Simulation summary

DFT (r2SCAN) predicts that KRbSn2O3 [R-3m, no. 166] has a calculated widest DOS gap near the Fermi level E_F of 1.538 eV and a calculated E_LUMO − E_HOMO of 1.538 eV. DFT (PBEsol) predicts that tellurium substituting for arsenic (Te_{As}) in zinc-blende AlAs (on 1 of 16 sublattice sites) (remark: doubtful) has a net magnetic moment of the simulation cell (spin only) of 0.101 μ_B and a maximum local spin moment of 0.001 μ_B. DFT (PBE) predicts that gallium substituting for cobalt (Ga_{Co}) in costibite (CoSbS) (on 1 of 8 sublattice sites) (remark: doubtful: the average over energy may be far from the value at the Fermi level itself, and can even change the other way) has an electronic density of states near the Fermi level (within about 0.4 eV) of 0.307 states/eV per atom. HSE06@PBE predicts that CdHgBeZnS4 [Cm, no. 8] has a calculated electronic band gap of 1.77 eV. DFT (r2SCAN) predicts that a neutral selenium-site vacancy (V_{Se}) in a sheet of GaSe (in the selenium-rich limit, using a cell of 36 atoms) has a defect formation energy of 3.15 eV. PBE+D3(BJ) predicts that AlInGa2S6 [R3] has an enthalpy of formation of -0.77 eV/atom. PBE0@PBE predicts that the zinc-blende InP (110) surface [F-43m, no. 216] (film 10.5 angstroms in thickness) has a CBM depth below vacuum of 3.64 eV. When the (110) surface of InP (F-43m) is measured, the electron affinity is 4.4 eV ((110) face, derived from the photoelectric threshold). DFT (PBEsol) predicts that the anticotunnite Na2S (001) surface (film 12.5 angstroms in thickness) has a CBM depth below vacuum of 2.01 eV. DFT (PBEsol) gives the ordered GaP0.5Sb0.5 (11-20) surface [P3m1, no. 156] (film 6.1 angstroms in thickness) an ionization potential of 5.03 eV. DFT (PBEsol) predicts that ScAl2BiO6 [R3, no. 146] has a static dielectric constant κ of 27.8. DFT (r2SCAN) predicts that a neutral carbon-site vacancy (V_{C}) (site 2 of 2) in Nb4CP3 [P3m1, no. 156] (supercell of 48 atoms) has a mean outward NN displacement Δr around the defect of 0.189 Å and a greatest distance moved by any host atom of 0.243 Å. DFT (PBEsol) gives Bi substituting for Se in CdZnSeTe [Pmm2] (25% Bi) a lattice constant a of 4.347 Å, a b-axis length of 4.356 Å, a c-axis lattice parameter of 6.073 Å, an average bond length at the dopant site (4 nearest neighbors) of 2.717 Å and a change in average atomic volume of 3.385 %.